First-principles data

Formula  Symmetry  System  experiment  Theory  Volume per atom [Å^3/atom]
SnF₄  I4/mmm, #139  -  volume 13.01 Å³/atom (diffraction)  PET-OMat-S+D3(BJ) (machine-learned potential)  13.9
LuGdIn₂  Fm3̄m, #225  -  -  MACE-MPA-0 (machine-learned potential)  26.5
PtPdTe₂Se₂  P3m1, #156  +1% uniaxial strain along [11-20]  -  PET-MAD-S 1.6 (machine-learned potential)  23.4
Lu₂ScAlO₆  P4/mmm, #123  -  -  MACE-MPA-0 (machine-learned potential)  11.2
SiC  P-6m2  -  SiC (24-layer polytype, R3m): volume 10.37 Å³/atom (diffraction)  non-SCC DFTB (tight binding)  11.6
Sn2GeSi5  P-42m  -  -  DFT (LDA)  22.8
PbSnF₂I₂  P4mm, #99  -  -  PET-MAD-S 1.6 (machine-learned potential)  26.5
MgCu2-type ScNi₂  -  -  volume 13.72 Å³/atom (diffraction)  DFT (PBEsol)  13.2